Simulation summary

CaSiTeO6 (P-6c2) by PBEsol (remark: without LO-TO splitting) → highest Γ-point phonon frequency 801 cm⁻¹
Sc2MgCSb (P4/mmm) by SevenNet-0 (machine-learned potential) (remark: without LO-TO splitting) → highest Γ-point phonon frequency 421 cm⁻¹
CdI2-type hafnium(IV) sulfide by rVV10 (remark: without LO-TO splitting) → highest Γ-point phonon frequency 323 cm⁻¹; vs experiment: highest zone-centre phonon = 337.4 cm⁻¹ (1T, single crystal, 300 K, Raman scattering)
ScInSe2 (scandium indium selenide) (P63/mmc) by HSE06 (remark: without LO-TO splitting) → highest Γ-point phonon frequency 302 cm⁻¹
LiTl2AlF6 (lithium thallium aluminum fluoride) (Fm-3m) by SevenNet-l3i5 (machine-learned potential) (remark: without LO-TO splitting) → highest Γ-point phonon frequency 496 cm⁻¹
1T-vanadium(IV) selenide (P-3m1), [1-100], [11-20] shear strain component = +4.5% by LDA (remark: doubtful; without LO-TO splitting) → highest Γ-point phonon frequency 365 cm⁻¹
Sn3GeS2Se6 (P3m1) by r²SCAN+D3(BJ) (remark: without LO-TO splitting) → highest Γ-point phonon frequency 333 cm⁻¹
Ba2Te2SeS (P1), (001) in-plane biaxial strain of -2.4% by HSE06 (remark: without LO-TO splitting) → highest Γ-point phonon frequency 307 cm⁻¹
Sc6AlN7 (Immm), +1.6% biaxial strain in the (001) plane by PBEsol (remark: without LO-TO splitting) → highest Γ-point phonon frequency 674 cm⁻¹
BeCdSn2As4 (beryllium cadmium tin arsenide) (I-4) by PBEsol (remark: without LO-TO splitting) → highest Γ-point phonon frequency 490 cm⁻¹
SrSnV2O8 (strontium tin vanadium oxide) (P-3m1), (11-20) in-plane biaxial strain of -1.5% by r2SCAN (remark: without LO-TO splitting) → highest Γ-point phonon frequency 988 cm⁻¹
LaCoNiP2 (lanthanum cobalt nickel phosphide) (I-4m2), +2% (001) biaxial strain, out-of-plane dimension fixed by PBEsol (remark: without LO-TO splitting) → highest Γ-point phonon frequency 331 cm⁻¹